{"formula": "Hf3NbMn4", "sg": "Pmmm", "xc": "DFT-r2SCAN", "formation energy [eV/atom]": 0.0}
{"formula": "Pu2SrK3O9", "sg": "No. 8", "xc": "DFT-r2SCAN", "formation energy [eV/atom]": -2.5}
{"formula": "Zr4YS8", "sg": "No. 166", "xc": "DFT-r2SCAN", "formation energy [eV/atom]": -2.0}
{"formula": "ZnRb2Si3O8", "sg": "No. 1", "xc": "DFT-r2SCAN", "formation energy [eV/atom]": -2.7}
{"formula": "SnLaBr5", "sg": "No. 11", "xc": "r2SCAN+rVV10", "formation energy [eV/atom]": -1.6}
{"formula": "Mn2N", "sg": "C2/m", "xc": "DFT-r2SCAN", "formation energy [eV/atom]": -0.5}
{"formula": "Ir2RuNb3", "sg": "No. 65", "xc": "DFT-r2SCAN", "formation energy [eV/atom]": -0.4}
{"formula": "NbTa", "sg": "No. 227", "xc": "DFT-r2SCAN", "formation energy [eV/atom]": 0.0}
{"formula": "Ca2AgZn", "sg": "Amm2", "xc": "DFT-r2SCAN", "formation energy [eV/atom]": -0.3}
{"formula": "Ag6LaSi2", "sg": "No. 123", "xc": "DFT-r2SCAN", "formation energy [eV/atom]": -0.2}
{"formula": "Li4ScF7", "sg": "F-43m", "xc": "DFT-r2SCAN", "formation energy [eV/atom]": -3.5}
{"formula": "PaGaTlCl6", "sg": "No. 163", "xc": "r2SCAN+rVV10", "formation energy [eV/atom]": -1.7}
{"formula": "ThI2Cl2", "sg": "No. 12", "xc": "r2SCAN+rVV10", "formation energy [eV/atom]": -2.0}
{"formula": "RbCu2HgCl6", "sg": "P-1", "xc": "r2SCAN+U+rVV10", "formation energy [eV/atom]": -1.0}
{"formula": "Ca4Zr3TaN8", "sg": "R-3m", "xc": "DFT-r2SCAN", "formation energy [eV/atom]": -1.7}
{"formula": "Dy3S2Cl5", "sg": "No. 62", "xc": "DFT-r2SCAN", "formation energy [eV/atom]": -2.6}
{"formula": "PbTl2NaBr5", "sg": "No. 36", "xc": "r2SCAN+rVV10", "formation energy [eV/atom]": -1.1}
{"formula": "Au6Ba14N3", "sg": "No. 156", "xc": "DFT-r2SCAN", "formation energy [eV/atom]": -0.6}
{"formula": "BaW16O56P4", "sg": "No. 12", "xc": "r2SCAN+U", "formation energy [eV/atom]": -2.3}
{"formula": "Al2MnI8", "sg": "No. 12", "xc": "r2SCAN+U+rVV10", "formation energy [eV/atom]": -0.8}
{"formula": "GdRh2", "sg": "Fd-3m", "xc": "DFT-r2SCAN", "formation energy [eV/atom]": -0.7, "experimental value": "formation enthalpy -196 kJ/mol (give or take 0.017, by direct synthesis calorimetry)"}
{"formula": "ReYbSr2O6", "sg": "No. 225", "xc": "DFT-r2SCAN", "formation energy [eV/atom]": -2.8}
{"formula": "NpLiS2", "sg": "No. 141", "xc": "DFT-r2SCAN", "formation energy [eV/atom]": -1.9}
{"formula": "AlRb3Sb2", "sg": "No. 72", "xc": "r2SCAN+rVV10", "formation energy [eV/atom]": -0.6}